Q: What does SCAN give for Ba3As6N8O6 [P-3] (remark: doubtful: it includes the strain energy of another functional's geometry)?
A: The enthalpy of formation is -0.99 eV atom⁻¹.

Task: estimate the PBEsol result for PbCa4O5 [I4/m, #87].
Answer: Voigt–Reuss–Hill shear modulus 66.92 GPa, VRH Young's modulus 167.2 GPa, ν_H 0.249, longitudinal wave velocity of the polycrystalline aggregate 6.221 km s⁻¹ and shear sound speed (polycrystalline) 3.596 km s⁻¹

Task: estimate the optB88-vdW result for CoIrSi2 [Pmn21, #31] (on the lattice of IrPdSi2).
Answer: density of states within about 0.2 eV of the Fermi energy 0.764 states/eV per atom

Q: What does B3LYP give for RbCl2F [P4/mmm, #123] (+1% uniaxial strain along [100]) (remark: without LO-TO splitting)?
A: The maximum zone-center phonon frequency (no LO-TO splitting) is 464 1/cm.

Q: What does PBEsol give for HfTiN2O [I4mm]?
A: The mean atomic volume is 15.5 Å³/atom.

Q: What does PBEsol give for Sn2Sr4Si3Ge [Cm, #8]?
A: The mean atomic volume is 26.3 Å³/atom.

Task: estimate the PBEsol result for BiGaBa2O6 [Fm-3m, #225].
Answer: lowest ω_opt(Γ) (< 0 if imaginary) -64.76 1/cm

Q: What does MACE-MPA-0 (machine-learned potential) give for TlSbF4 [C2] (+1% biaxial strain in the (001) plane)?
A: The mean atomic volume is 23.7 Å³/atom.
Experiment gives unstrained TlSbF4 (P21/c) a volume of 18.04 Å³/atom (diffraction).

Task: estimate the TASK result for MnFeCoNi [I-4m2].
Answer: density of states within about 0.4 eV of the Fermi energy 0.614 states/eV per atom, spin polarisation of the electronic states near the Fermi level -59.68 % and max. atomic spin moment m_s 3.597 μ_B

Q: What does LDA give for Sc2SSe2 [R-3m, #166]?
A: The bulk modulus B_0 is 42 GPa.

Task: estimate the MACE-MPA-0 (machine-learned potential) result for Zn5MgGeO8 [Immm, #71].
Answer: Voigt–Reuss–Hill shear modulus 56.30 GPa, VRH Young's modulus 149.5 GPa, highest Γ-point phonon frequency of the simulation cell 551.2 1/cm, formation energy referenced to the Fm-3m phases of Mg6GeO8 and Zn6GeO8 -0.763 meV atom⁻¹, ν_H 0.328 and longitudinal wave velocity of the polycrystalline aggregate 6.197 km s⁻¹

Task: estimate the PBEsol result for InMnAgS3 [P1, #1] (+1% biaxial strain in the (001) plane).
Answer: unit-cell parameter a 4.003 angstrom, cell length b 5.716 angstrom, c-axis lattice parameter 6.864 angstrom, density 4.575 g/cm^3, average nearest-neighbor distance 2.390 angstrom and shortest S–neighbor distance in the first coordination shell 2.327 angstrom